When cobalt metavanadate (P4_2/mnm) is calculated with DFT (r2SCAN), the magnetic moment is 0.11 Bohr magnetons per atom. Experimentally, CoV2O6 (P-1) has a saturation moment per atom of 0.3556 μB (single crystal, in a saturating field, magnetisation).
We ran DFT (r2SCAN) on Ca2MnVO6 (P2_1/c) and found that its magnetic moment is 0.20 Bohr magnetons per atom.
We ran r2SCAN+rVV10 on Be4OI6 (R3) and found that its magnetic moment is 0.00 Bohr magnetons per atom.
We ran hybrid DFT (HSE06) on infinite-layer CaCuO2 and found that its magnetic moment is 0.00 Bohr magnetons per atom.
We ran r2SCAN+D4 on SeBrF (P2_1) and found that its magnetic moment is 0.00 Bohr magnetons per atom.
When K2ThF6 (P-62m) is calculated with PBE0, the magnetic moment is 0.00 Bohr magnetons per atom.
When K3CuF5 (C2/c) is calculated with DFT (r2SCAN), the magnetic moment is 0.00 Bohr magnetons per atom.
When CoWN2 (P63/mmc) is calculated with DFT (r2SCAN), the magnetic moment is 0.00 Bohr magnetons per atom.
We ran DFT (r2SCAN) on KErTe2 (R-3m) (remark: 4f moments left out) and found that its magnetic moment is 0.00 Bohr magnetons per atom.
When potassium metathioborate (R-3c) is calculated with DFT (r2SCAN), the magnetic moment is 0.00 Bohr magnetons per atom.
When HfGaAl (I41/amd) is calculated with DFT (r2SCAN), the magnetic moment is 0.00 Bohr magnetons per atom.
When BaTiN2 (P4/nmm) is calculated with DFT (r2SCAN), the magnetic moment is 0.00 Bohr magnetons per atom.
When MgCd2O(OH)4 (P-3m1) is calculated with r2SCAN+D3, the magnetic moment is 0.00 Bohr magnetons per atom.
We ran DFT (r2SCAN) on RbFeS2 (Immm) and found that its magnetic moment is 0.00 Bohr magnetons per atom.
When Sc2Ni2Ge (P4/mbm) is calculated with DFT (r2SCAN), the magnetic moment is 0.00 Bohr magnetons per atom.
When Pt3Sn2Bi2 (P6_3/mmc) is calculated with DFT (r2SCAN), the magnetic moment is 0.00 Bohr magnetons per atom.